{"formula": "NbMoH2", "sg": "Pmna", "case": "no spin", "xc": "DFT (r2SCAN)", "V/N [A^3/atom]": 10}
{"formula": "NbAu2", "sg": "P6/mmm", "xc": "DFT (r2SCAN)", "bulk modulus B [GPa]": 197}
{"formula": "YKS2", "sg": "R-3m, rhombohedral", "measured": "YKS2 (R-3m): optical gap = 4.01 eV (at room temperature, from photoluminescence excitation spectra, on an Eu-doped single crystal)", "xc": "hybrid DFT (HSE06)", "calculated Eg [eV]": 3.3}
{"formula": "Mn2LiO3", "sg": "Immm, orthorhombic", "case": "transition: Néel", "xc": "r2SCAN disordered spins, mean field", "MFA antiferromagnetic ordering temperature T_N from disordered magnetic moments [K]": 786}
{"formula": "Li2SrGeO4", "sg": "I-42m", "xc": "DFT (r2SCAN)", "total magnetic moment per atom [Bohr magnetons per atom]": 0.0}
{"formula": "NbRuNa2O6", "sg": "C2/m, monoclinic", "xc": "r2SCAN+rVV10", "density [g/cm^3]": 4.96, "E_compound − E_competing phases [meV per atom]": 6, "cohesive energy Ec [eV atom⁻¹]": 5.38, "electronic DOS g(EF) [per eV per atom]": 0.04}
{"formula": "PbMg2P2", "sg": "P-3m1, trigonal", "xc": "r2SCAN+rVV10", "total magnetic moment per atom [Bohr magnetons per atom]": 0.0}
{"formula": "Al2InP3", "sg": "Cmc21, orthorhombic", "xc": "hybrid DFT (HSE06)", "calculated smallest direct gap [eV]": 2.74, "density [g/cm^3]": 3.29, "E_compound − E_competing phases [meV per atom]": 4}
{"formula": "Li5Mn2CuP4", "sg": "I-4", "xc": "DFT (r2SCAN)", "formation energy per atom [eV atom⁻¹]": -0.6}
{"formula": "Bi2Ge2Te5", "sg": "P-3m1, trigonal", "measured": "formation enthalpy = -210 kJ/mol (powder, 298 K, EMF of concentration cells)", "xc": "DFT (LDA)", "formation energy per atom [eV atom⁻¹]": -0.1}
{"formula": "Al4CuCoTa", "sg": "P4/mmm, tetragonal", "xc": "DFT (r2SCAN)", "modulus of rigidity [GPa]": 96, "elastic modulus [GPa]": 236}
{"formula": "UCdF6", "sg": "P21/m, monoclinic", "xc": "DFT (r2SCAN)", "density [g/cm^3]": 7.56, "cohesive energy Ec [eV atom⁻¹]": 4.94}
{"formula": "Gd2IrIn8", "sg": "P4/mmm", "xc": "DFT (r2SCAN)", "modulus of rigidity [GPa]": 36.6, "elastic modulus [GPa]": 94}
{"formula": "BaMgS2O8", "sg": "P-3m1, trigonal", "xc": "DFT (r2SCAN)", "total magnetic moment per atom [Bohr magnetons per atom]": 0.0}
{"formula": "PdMnTe", "sg": "F-43m, cubic", "xc": "DFT (r2SCAN)", "total magnetic moment per atom [Bohr magnetons per atom]": 0.0}
{"formula": "Fe2Sr6O9", "sg": "Cmmm, orthorhombic", "xc": "r2SCAN+U", "formation energy per atom [eV atom⁻¹]": -2.7}